Al<sub>2</sub>GaN<sub>3</sub> in P3m1, biaxially strained by +1% in the (0001) plane by PBE => lattice constant a 3.189 Å, lattice constant c 15.22 Å, density 4.106 g/cm³, mean distance to the nearest neighbour 1.923 Å, shortest distance from N to its first shell of neighbours 1.911 Å, longest distance from N to its first shell of neighbours 1.993 Å
Nb<sub>2</sub>TaC<sub>3</sub> in Immm, biaxially strained by -2% in the (001) plane by PW91 => volume 11.0 Å³ per atom
Fe<sub>2</sub>GeS<sub>4</sub> in Fd-3m, +1.6% (001) biaxial strain, out-of-plane dimension fixed by PBEsol => mean distance to the nearest neighbour 2.280 Å, shortest distance from S to its first shell of neighbours 2.257 Å, longest distance from S to its first shell of neighbours 2.421 Å
TiSnPb<sub>2</sub>O<sub>6</sub> in P4/mmm by LDA => energy of formation -2.19 eV per atom
GaS, freestanding sheet by PBE+D3 => electron affinity 3.51 eV
Ga3P2As in P3m1, on the lattice of In3P2As by LDA => bulk modulus 23 GPa
NbZrC<sub>2</sub> in R-3m by PBEsol => resistivity times mean free path, ρλ (in the basal plane) 11.44 10⁻¹⁶ Ω m², resistivity times mean free path, ρλ (along c) 9.744 10⁻¹⁶ Ω m²
Sb2STe2, sheet, -2.4% biaxial strain in its plane by r2SCAN => calculated band gap 1.23 eV
ZnSc<sub>2</sub>Si in P4/mmm, under 1.5 GPa pressure by AM05 => density of states within about 0.2 eV of the Fermi level 0.661 states/eV per atom, mean Fermi velocity 2.949 10⁵ m/s
Sb2Se2Te, sheet by PBEsol (remark: doubtful) => calculated smallest direct gap 1.085 eV
Sc<sub>3</sub>GaIn<sub>4</sub>N<sub>8</sub> in P3m1 by r2SCAN => volume 14.7 Å³ per atom
ZrOTe in P-4m2 by r2SCAN (remark: doubtful) => density of states within about 0.2 eV of the Fermi level 0.178 states/eV per atom
NbTaCN in Cm by optB88-vdW => density of states within about 0.2 eV of the Fermi level 0.520 states/eV per atom, mean Fermi velocity 3.350 10⁵ m/s
Pb5C4Ge in Imm2 by PET-OMat-S (machine-learned potential) => bulk modulus 67 GPa
LaBiAl2O6 in I-42m, -1.5% uniaxial strain along [001] by PBE => calculated smallest direct gap 2.622 eV
K2NiF4-type Ca<sub>2</sub>SiO<sub>4</sub> by rigid-ion Morse (force field) => volume 11.0 Å³ per atom [expt.: Ca2SiO4 (P21/c): volume = 12.32 Å³/atom (diffraction)]
ordered Mg<sub>0.25</sub>Zn<sub>0.75</sub>O in I-42m, biaxially strained by -1.5% in the (001) plane by HSE06@PBE => calculated band gap 2.98 eV [expt.: Mg0.25Zn0.75O (alloy, wurtzite, P63mc): band gap = 3.8 eV (film, 300 K, optical absorption)]
H<sub>2</sub>InCrO<sub>4</sub> in Pm by AM05 => net moment 0.38 μB per atom
beta-Fe2PO5 in I41/amd, -1% uniaxial strain along [110] by r2SCAN => lattice constant c 12.53 Å, density 4.164 g/cm³, mean distance to the nearest neighbour 1.722 Å, shortest distance from Fe to its first shell of neighbours 2.042 Å, longest distance from Fe to its first shell of neighbours 2.068 Å, mean transverse strain 0.356 % [expt.: unstrained Fe2PO5 (α, Pnma): density = 4.039 g/cm³ (single crystal); unstrained Fe2PO5 (I41/amd): a = 5.342, c = 12.485 Å (17 K, diffraction)]
LuTlPI in R3m, -3.6% biaxial strain in the (0001) plane by HSE06@PBE => calculated smallest direct gap 3.203 eV
Ga4AsN3 in P-43m by MACE-MPA-0 (machine-learned potential) => lowest optical phonon at the zone centre (negative if imaginary) 95.91 cm⁻¹
NaCl-type RbH by HSE06@PBE => calculated band gap 3.82 eV [expt.: optical gap = 4.91 eV (at an unstated temperature, by optical transmission)]
AgPtCu2Al8 in C222 by PBEsol (remark: doubtful) => density of states within about 0.4 eV of the Fermi level 0.342 states/eV per atom
Pb<sub>4</sub>HgPd in I422, +1% axial strain in the [001] direction by PBE => density of states within about 0.2 eV of the Fermi level 0.417 states/eV per atom, energy relative to the unstrained cell 0.323 meV/atom, uniaxial stress, positive in tension 0.412 GPa